First-principles data

According to HSE06+D3, CF₅NS₂ in P1̄ (P = 3 GPa) has a computed minimum direct energy gap of 4.634 eV.

At the DD-RSH-CAM level, cubic perovskite potassium tantalate (shear strain of +0.75% between the [110] and [001] directions) shows a computed minimum direct energy gap of 4.934 eV. Measurements on unstrained KTaO3 (Pm-3m) find a smallest direct gap of 4.35 eV (single crystal, spectroscopic ellipsometry).

At the DFT-LDA level, C₂₀H₁₇ClN₂O₄ in P1 (P = 3 GPa) shows a computed minimum direct energy gap of 2.909 eV.

According to DFT (PBEsol), Cs₂PbZn₂S₄ in C2/m has a computed minimum direct energy gap of 1.785 eV.

According to r2SCAN meta-GGA, Ba5N4 in Cmce has a computed minimum direct energy gap of 0.880 eV.

At the DD-r2SCANH level, CsZnCdBO3Cl2 in R3 (at 1 GPa) shows a computed minimum direct energy gap of 7.609 eV.

According to HSE06 hybrid DFT, YAlCO in R3̄m has a computed minimum direct energy gap of 1.979 eV.

At the HSE06 hybrid DFT level, K₂ScInO₄ in P6̄m2 ((0001) plane strained biaxially by -1%) shows a computed minimum direct energy gap of 4.122 eV, a direction-averaged hole mass mh (harmonic mean) of 1.210 m0, a strain energy per atom of 2.679 meV atom⁻¹ and a mean in-plane stress σ∥ (positive = tensile) of -2.804 GPa.